DFT results

rock-salt InN [Fm-3m], -1.6% biaxial strain in the (110) plane / GFN1-xTB (tight binding) / lowest ω_opt(Γ) (< 0 if imaginary) 252.0 1/cm
beta-gallia / r2SCAN (remark: without LO-TO splitting) / ω_max(Γ) 761 1/cm [measured: highest zone-centre phonon = 766.9 cm⁻¹ (monoclinic beta, single crystal, 293 K, polarized micro-Raman)]
LuScAu₂O₆ [P2/m], (100) biaxial strain, ε = +3% / mBEEF / strain energy Es 22.19 meV per atom / average in-plane normal stress (+ tensile, − compressive) 8.927 GPa
SrAl₄S₇ [C2/c], ε_[010] = +1%, uniaxial / HSE06 / theoretical min. direct gap 3.832 eV
MgAgAlTe3 [Cm] / PBEsol / incompressibility 44 GPa
SrCoS2O8 [C2/m] / PBEsol / lowest ω_opt(Γ) (< 0 if imaginary) -54.04 1/cm
RbAg₂RhF₆ [R3̄] / PET-MAD-S 1.6+D3(BJ) (machine-learned potential) / formation enthalpy -1.82 eV/atom
Ag₂CuSn [P2/m], at the lattice parameters of Ag₂CuAl / PBEsol / average nearest-neighbor distance 2.734 Å / mean distance d_avg of the 12 nearest atoms from the Sn site 2.770 Å
Na₂YBiTe₄ [P2/m], (100) biaxial strain, ε = -1% / r2SCAN (remark: without LO-TO splitting) / ω_max(Γ) 175 1/cm
Ti₃W₂Al [P4/mmm] / PET-OMat-S (machine-learned potential) / mean atomic volume 16.2 Å³ per atom
Na₂WO₂F₄ [C2/m] / r2SCAN / theoretical density 4.158 g/cm3 / average nearest-neighbor distance 1.951 Å / cell length a 11.39 Å / lattice constant b 5.274 Å / c 4.837 Å / β angle of the conventional unit cell 111.7 degrees
YC8 [P6/mmm] / PBEsol / elastic modulus C33 196.9 GPa / elastic modulus C44 22.25 GPa / Poisson's ratio (Voigt–Reuss–Hill average) 0.258
In₅PAs₃Sb [Imm2] / optB86b-vdW (remark: doubtful: it includes the strain energy of another functional's geometry) / formation enthalpy -0.13 eV/atom
TiSn3S3Se5 [P3m1], -0.8% uniaxial strain along [1-100] / r²SCAN+D3(BJ) (remark: doubtful) / lowest ω_opt(Γ) (< 0 if imaginary) 15.42 1/cm
magnesium selenide [P3m1] / HSE06 / theoretical min. direct gap 3.630 eV [measured: MgSe (zincblende, F-43m): band gap = 4.0 eV]
Li2PbF6 [P-31m] / vdW-DF2 / incompressibility 58 GPa
CsRbPb₂STe₂ [Cm] / r2SCAN (remark: without LO-TO splitting) / ω_max(Γ) 228 1/cm
CaLaAgSe3 [P21/m], on the lattice of CaLaAgTe3 / HISS+SOC / theoretical min. direct gap 2.405 eV
Ba2CN2BrI [Cm], at 6 GPa / LDA / mean clamped-ion dielectric constant 4.019 / orientationally averaged refractive index in the long-wavelength limit 2.005
CuGa₂AsSeS [C222₁] / MVS / theoretical E_gap 0.93 eV
Cu₄SnGeS₆ [Cm] / r2SCAN / formation enthalpy -0.43 eV/atom
ScAuAg [I4mm], -2% uniaxial strain along [110] / PBEsol (remark: without LO-TO splitting) / ω_max(Γ) 223 1/cm
MAX-phase Mo₂GaC / PBEsol (remark: without LO-TO splitting) / ω_max(Γ) 636 1/cm
CsCuC₂ [P4₂/mmc], ε_[110] = +1.5%, uniaxial / HSE06 / theoretical min. direct gap 2.858 eV